Computed values

## hexagonal CdS (space group P6_3/mmc)
PBEsol results
theoretical band gap: 0.6 eV
measured: CdS (hexagonal, P63mc): band gap 2.42 eV

## Sb2TaNbS8, 2D sheet, isotropic in-plane strain of +0.5%
PBE results
theoretical band gap: 0.0 eV

## zinc-blende BN, -2.4% biaxial strain in (001), no Poisson relaxation
HSEsol results
theoretical band gap: 5.5 eV
measured: unstrained BN (zinc blende, F-43m): band gap 6.2 eV (soft x-ray emission spectroscopy)

## ZrMnSi2 (space group Pmn21)
LDA results
theoretical band gap: 0.0 eV

## monoclinic ZnCd3Te2Se2 (space group Pm)
SCAN results
theoretical band gap: 0.8 eV

## tetragonal ordered CdSe0.5Te0.5 (space group P-4m2)
LDA results
theoretical band gap: 0.4 eV

## trigonal ZnMg2O3 (space group P-3m1)
optB88-vdW results
theoretical band gap: 3.1 eV

## tetragonal ordered Cd0.5Hg0.5S (space group P-4m2)
B3LYP results
theoretical band gap: 1.4 eV

## rock-salt PbSe
GW (G₀W₀@PBE) results
theoretical band gap: 0.4 eV
measured: band gap 0.26 eV (halite, 298 K)

## hexagonal K3P (space group P6_3/mmc)
r2SCAN results
theoretical band gap: 0.6 eV

## rhombohedral Zn3MgCa2O6 (space group R3), -3% biaxial strain in (0001), no Poisson relaxation
PBE+D3(BJ) results
theoretical band gap: 1.8 eV

## Ga2TeSe (space group P3m1), +1.6% biaxial strain in the (0001) plane
LDA results
remark: doubtful: the gap is so narrow that the bands may be crossed or inverted
theoretical band gap: 0.1 eV
measured: GaTe0.5Se0.5 (alloy, monoclinic, C2/m): band gap 1.8 eV (nanostructure, photoluminescence)